Calculated properties

| compound | space group | system | functional | result | expt. |
|---|---|---|---|---|---|
| Mn$_{3}$CoP$_{3}$ | P2$_{1}$/m, No. 11 | - | r2SCAN+rVV10 | E$_{form}$ -0.6 eV atom⁻¹ | - |
| BaMnSbSe$_{4}$ | P-1, No. 2 | - | r2SCAN | calculated lowest direct bandgap 1.39 eV | - |
| KSr$_{7}$Ti$_{5}$V$_{3}$N$_{16}$ | P4mm, No. 99 | double counting: fixed, bands: r2scan, kelvin: 600 | r2SCAN+DMFT at 600 K with a fixed double counting | minimum of the magnetic-ion character at the VBM and at the CBM (DMFT, 0 if gapless or if the gap is set by a wide band) 0.00 % | - |
| Pt$_{4}$Ga$_{7}$ | P-43m, No. 215 | - | r2SCAN | shear modulus μ 9 GPa; tensile modulus 25 GPa | - |
| cobalt metatitanate | R3c, No. 161 | - | r2SCAN+U | volume 10 Å3/atom | CoTiO3 (R-3): volume = 10.31 Å³/atom (diffraction) |
| Bi$_{3}$Mn$_{3}$O$_{11}$ | Pn-3, No. 201 | - | r2SCAN+U | maximum atomic magnetic moment μ$_{max}$ 2.61 μB; J$_{s}$ 0.49 T; magnetic energy difference ΔE = E$_{other}$ − E$_{FM}$ (lowest-energy other order) 44 meV per magnetic atom | - |
| Fe$_{3}$O$_{2}$F$_{5}$ | P2$_{1}$/c, No. 14 | transition: Néel | HSE06 fit to orders | MFA antiferromagnetic ordering temperature T_N by total-energy mapping with the HSE06 hybrid functional 660 K; Curie–Weiss temperature Θ$_{CW}$ from a spin-model fit to HSE06 energies of magnetic orders -807 K; spin-wave bandwidth (HSE06, total-energy mapping) 83 meV; spin-wave velocity (HSE06, total-energy mapping) 12.4 km s⁻¹ | - |
| FeMoF6 | R-3 | (11-26) surface | r2SCAN+U | surface formation energy 0.7 J m-2 | - |
| Ti2RhCu2Ge2Si2 | Pmmn | - | r2SCAN | density 6.51 g cm⁻³; energy above the convex hull of competing phases 130 meV per atom; E$_{coh}$ per atom 4.82 eV atom⁻¹; DOS at E$_{F}$ 0.33 per eV per atom | - |
| Mn$_{7}$Ge$_{2}$Sb$_{16}$ | R-3, No. 148 | - | r2SCAN | magnetic moment 0.9 μB per atom | - |
| tricalcium silicate | P6$_{3}$mc, No. 186 | (10-10) surface | r2SCAN | ionization potential (IP) 4.8 eV | - |
| Na$_{8}$ZnMn$_{2}$O$_{3}$F$_{8}$ | P3m1, No. 156 | - | r2SCAN+U | volume 12 Å3/atom | - |
| Cu$_{2}$Co$_{3}$O$_{4}$ | Pc, No. 7 | - | r2SCAN+U | volume 12 Å3/atom | - |
| CuMn$_{2}$F$_{6}$ | C2/m, No. 12 | - | r2SCAN+U | volume 12 Å3/atom | - |
| arsenic(III) selenide | C2/m, No. 12 | (100) surface | r2SCAN+D4 | surface formation energy 0.2 J m-2 | - |
| Sr$_{2}$MgAlN$_{3}$ | P-1, No. 2 | - | r2SCAN | density 4.22 g cm⁻³; E$_{coh}$ per atom 4.38 eV atom⁻¹ | - |